DFT results

HSE06 run on RbGaF3 in Fm-3m finished: calculated minimum direct band gap = 5.41 eV
r2SCAN run on huntite-type Al₃B₄GdO₁₂ finished: calculated Eg = 4.5 eV [experiment: optical gap = 7.08 eV (UV transmission cut-off edge)]
PBE run on CuH₄O₆Te in C2, #5 finished: ρ = 3.53 g/cm^3, decomposition energy ΔEd (compound minus competing phases) = 28 meV/atom, atomisation energy per atom = 3.68 eV atom⁻¹
r2SCAN run on EuWN2H in P4/mmm finished: ρ = 10.39 g/cm^3, decomposition energy ΔEd (compound minus competing phases) = -65 meV/atom, atomisation energy per atom = 5.24 eV atom⁻¹, density of states at the Fermi level = 0.51 per eV per atom